Simulation summary

NTa (space group P6_3/mmc, no. 194) (at the lattice parameters of ZrN) was studied in PBE (remark: doubtful), where its mean Fermi velocity equals 4.951 10⁵ m/s.
α-MnTe (space group P63/mmc) (-1% biaxial strain in the (0001) plane) was studied in PBE+rVV10L, where its mean Fermi velocity equals 3.043 10⁵ m/s and its largest spin moment on one atom equals 3.919 μB. Measurements on unstrained MnTe (NiAs type, P63/mmc) find an ordered moment of 5 μB (for Mn).
Li2LaAl (space group Fm-3m) was studied in WC (remark: doubtful), where its mean Fermi velocity equals 3.615 10⁵ m/s.
Within PBE, B2 FeTi (remark: doubtful) is found to have a mean Fermi velocity of 4.114 10⁵ m/s.
Within LDA, EuGe2 (space group P6/mmm, no. 191) (+3% biaxial (0001) strain at constant perpendicular cell length) is found to have a mean Fermi velocity of 3.021 10⁵ m/s, a largest spin moment on one atom of 6.505 μB, an energy relative to the unstrained cell of 19.03 meV/atom and a mean in-plane stress, positive in tension of 4.627 GPa.
Within LDA, L10 CuNi (+0.5% [110] uniaxial strain) is found to have a mean Fermi velocity of 2.946 10⁵ m/s, an energy relative to the unstrained cell of 0.079 meV/atom and a uniaxial stress, positive in tension of 0.585 GPa.
Al3Co (space group Pm-3m, no. 221) (-1.5% [111] uniaxial strain) was studied in PBE (remark: doubtful), where its mean Fermi velocity equals 5.504 10⁵ m/s.
Within LAK, Al3Cu (space group P4/mmm, no. 123) (remark: doubtful) is found to have a mean Fermi velocity of 10.46 10⁵ m/s.
TiNiCuAl (space group P4mm) (-1.2% biaxial strain in the (001) plane) was studied in PBE, where its mean Fermi velocity equals 3.733 10⁵ m/s, its spin polarisation near the Fermi level equals 11.31 % and its mean in-plane stress, positive in tension equals -1.427 GPa.
Within PBEsol, Yb (space group P6_3/mmc, no. 194) is found to have a mean Fermi velocity of 1.029 10⁵ m/s.
Within PBEsol, W2CoNi (space group P4/mmm) (remark: not the ground state; doubtful) is found to have a mean Fermi velocity of 2.738 10⁵ m/s.
InBNSb (space group P3m1) (+0.75% biaxial strain in the (11-20) plane) was studied in PBE (remark: doubtful), where its mean Fermi velocity equals 3.584 10⁵ m/s.
MoN2Ti (space group P-3m1, no. 164) was studied in r2SCAN, where its mean Fermi velocity equals 3.822 10⁵ m/s.
Within LDA, 4H-Ag (space group P6_3/mmc, no. 194) (input structure in space group P63/mmc) (remark: doubtful) is found to have a mean Fermi velocity of 13.61 10⁵ m/s.
Within PBE, AlRu (space group Pm-3m, no. 221) (at the lattice parameters of NiAl) (remark: doubtful) is found to have a mean Fermi velocity of 6.328 10⁵ m/s.
CuNb2Pt (space group P4/mmm, no. 123) was studied in r²SCAN+SOC (remark: doubtful), where its mean Fermi velocity equals 3.218 10⁵ m/s.
simple cubic Sn was studied in WC, where its mean Fermi velocity equals 13.15 10⁵ m/s.
Within optB88-vdW, MoSSe (space group P3m1) (on the lattice of HfSSe) is found to have a mean Fermi velocity of 1.583 10⁵ m/s.
Within MS2, AlAsInN (space group R3m, no. 160) (at the lattice parameters of InGaNAs) (remark: doubtful) is found to have a mean Fermi velocity of 4.151 10⁵ m/s.
Heusler Co2SnTi (space group Fm-3m, no. 225) was studied in PBEsol, where its mean Fermi velocity equals 2.735 10⁵ m/s and its largest spin moment on one atom equals 1.011 μB. In experiments on Co2SnTi (Fm-3m), the ordered moment is 1.03 μB (for Co, Moment per Co).
CTa (space group P6_3/mmc, no. 194) was studied in r2SCAN (remark: doubtful), where its mean Fermi velocity equals 6.211 10⁵ m/s.
Si2TaTi (space group Cmmm, no. 65) was studied in r2SCAN (remark: doubtful), where its mean Fermi velocity equals 5.160 10⁵ m/s.
Within WC, Eu2STe (space group R-3m) is found to have a mean Fermi velocity of 1.584 10⁵ m/s and a largest spin moment on one atom of 6.754 μB.
AsAuClTl (space group P3m1, no. 156) (under 2 GPa pressure) was studied in r2SCAN (remark: doubtful), where its mean Fermi velocity equals 3.334 10⁵ m/s.
Within PBE, L11 CuPt (space group R-3m, no. 166) is found to have a mean Fermi velocity of 7.288 10⁵ m/s.
AuCu3-type ScIn3 (space group Pm-3m) was studied in LDA (remark: doubtful), where its mean Fermi velocity equals 5.813 10⁵ m/s.
alpha-Zr (biaxial ε∥ = -3%, (10-10) plane) was studied in PW91+SOC (remark: doubtful), where its mean Fermi velocity equals 2.860 10⁵ m/s.
Within PBE, AuPt (space group P-6m2, no. 187) (+2.25% biaxial (0001) strain at constant perpendicular cell length) is found to have a mean Fermi velocity of 6.669 10⁵ m/s.
AlBiGaN (space group Pmm2, no. 25) was studied in revTPSS (remark: doubtful), where its mean Fermi velocity equals 7.280 10⁵ m/s.
Hg2Sr (space group P6/mmm, no. 191) was studied in r2SCAN (remark: doubtful), where its mean Fermi velocity equals 5.546 10⁵ m/s.
Within r2SCAN, InGaNSb (space group R3m) (remark: doubtful) is found to have a mean Fermi velocity of 5.297 10⁵ m/s.
HfN (space group P63/mmc) was studied in PBE (remark: doubtful: the k-mesh, or the interpolation on it, may be too coarse), where its mean Fermi velocity equals 4.839 10⁵ m/s.